Benchmark for Na2Fe(HPO3)2 (Pnma)

Volume: lab: 11.67 Å³/atom (diffraction) | calculated: r2SCAN+U 11.66 Å³/atom